First-principles data

Task: estimate the r2SCAN+D3(BJ)-ATM result for BST50 [Fm-3m, #225].
Answer: maximum phonon frequency at Γ (simulation cell) 800.2 cm⁻¹

Task: estimate the DD-RSH-CAM result for scandium gallium tungsten oxide (ScGaWO6) [P-31c, #163].
Answer: calculated band gap 4.70 eV

Task: estimate the r2SCAN meta-GGA result for SrB2HfO6 [R-3c, #167].
Answer: calculated lowest direct bandgap 6.005 eV

Q: What does EAM (force field) give for Pd4Pt [Fmmm]?
A: The average volume per atom is 14.7 Å³/atom.

Task: estimate the vdW-DF3-opt2 result for zirconium arsenide (Zr2As) [P4/nmm, #129].
Answer: density of electronic states g(E) within roughly 0.4 eV on either side of the Fermi level 0.617 states/eV per atom

Task: estimate the HSE06 hybrid DFT result for the Ru-Sn compound RuSn2 [I4/mcm, #140] ((100) in-plane biaxial strain of +1.6%) (remark: without LO-TO splitting).
Answer: highest phonon wavenumber at q = 0 (without LO–TO splitting) 225 cm⁻¹

Task: estimate the PBEsol+SOC result for RbCeS2 [R-3m] (+2.4% uniaxial strain along [1-100]).
Answer: calculated band gap 0.00 eV

Q: What does optB88-vdW give for the Mo-Ir-Rh compound Mo2IrRh [P4/mmm, #123] (remark: without LO-TO splitting)?
A: The highest phonon wavenumber at q = 0 (without LO–TO splitting) is 195 cm⁻¹.

Task: estimate the DFT (PBEsol) result for Ba4N2ClI [R-3m, #166].
Answer: lowest optical phonon frequency at Γ (imaginary shown as negative) 27.07 cm⁻¹

Task: estimate the PET-OMat-S (machine-learned potential) result for Si5Ge3 [P1].
Answer: maximum phonon frequency at Γ (simulation cell) 423.9 cm⁻¹ and enthalpy of mixing ΔH_mix with respect to pure Ia-3 silicon and Ia-3 germanium 27.43 meV/atom

Task: estimate the DFT (PBEsol) result for the Au-Cu-Ag-In compound Au2Cu3AgIn2 [C222, #21] (remark: doubtful).
Answer: density of electronic states g(E) within roughly 0.2 eV on either side of the Fermi level 0.319 states/eV per atom

Q: What does HSE06 hybrid DFT give for lithium copper gallium sulfide (LiCuGa2S4) [I-4, #82]?
A: The ρ is 3.619 g/cm^3, the average nearest-neighbour interatomic distance is 2.308 Å, the a-axis length is 5.444 Å, the unit-cell parameter c is 10.47 Å and the mean bond length at the S site for 4-fold coordination is 2.329 Å.

Task: estimate the HSE06 hybrid DFT result for the Ba-Mg-Au-Ag compound BaMg2AuAg [Fmm2, #42].
Answer: average volume per atom 26.4 Å³/atom

When unstrained MgO (Fm-3m) is measured, the volume is 9.35 Å³/atom (300 K, diffraction).
Q: What does r2SCAN meta-GGA give for periclase (magnesia) (-1% uniaxial deformation along [001])?
A: The average volume per atom is 9.2 Å³/atom.

Task: estimate the MACE-MPA-0+D3(BJ) (machine-learned potential) result for InGa4As2Sb3 [Imm2, #44] ((001) in-plane biaxial strain of -1%).
Answer: E_strained − E_unstrained 1.046 meV/atom and average in-plane normal stress (+ tensile, − compressive) -0.616 GPa

Q: What does PET-OMat-S (machine-learned potential) give for the Ti-Rh-Ag compound TiRhAg [C2/c, #15]?
A: The formation energy from the elements is -0.33 eV atom⁻¹.

Q: What does DFT (PBEsol) give for strontium aluminum gallium germanide (SrAlGaGe2) [I-4m2, #119]?
A: The average volume per atom is 21.5 Å³/atom.

Task: estimate the DFT (PBEsol) result for Rb4H4TeSSe2 [Cm, #8].
Answer: direction-averaged hole mass mh (harmonic mean) 0.850 mₑ, arithmetic mean of the Voigt and Reuss shear moduli 4.47 GPa, VRH Young's modulus 11.87 GPa, Poisson's ratio (Voigt–Reuss–Hill average) 0.326 and longitudinal sound velocity vl (polycrystalline) 2.331 km s⁻¹

Task: estimate the HSE06 hybrid DFT result for TlGeSbCl6 [P312, #149] (at the lattice parameters of TlGeSbBr6).
Answer: calculated lowest direct bandgap 3.454 eV

Task: estimate the r2SCAN meta-GGA result for the Mo-Cr-Fe compound Mo2Cr3Fe [R-3m, #166] (-3% uniaxial deformation along [11-20]).
Answer: lowest optical phonon frequency at Γ (imaginary shown as negative) 131.1 cm⁻¹

Task: estimate the r2SCAN meta-GGA result for BaLaO2Cl [P4mm, #99].
Answer: lowest optical phonon frequency at Γ (imaginary shown as negative) 91.92 cm⁻¹, Tr(κL)/3 at room temperature 5.618 W m-1 K-1, κL (⊥ c, 300 K) 7.489 W m-1 K-1, κL,c(300 K) 1.875 W m-1 K-1 and directionally averaged lattice thermal conductivity at room temperature without isotope scattering 5.636 W m-1 K-1

Q: What does AM05 give for Hf5BN4 [I4/m, #87]?
A: The density of electronic states g(E) within roughly 0.2 eV on either side of the Fermi level is 0.250 states/eV per atom.

Q: What does vdW-DF2 give for Ba2Mg2P2O [I4/mmm, #139]?
A: The average volume per atom is 24.2 Å³/atom.

Q: What does DFT-LDA give for tantalum niobium carbide (TaNb2C3) [P-62c, #190] (remark: doubtful: it includes the strain energy of another functional's geometry)?
A: The formation energy from the elements is -0.13 eV atom⁻¹.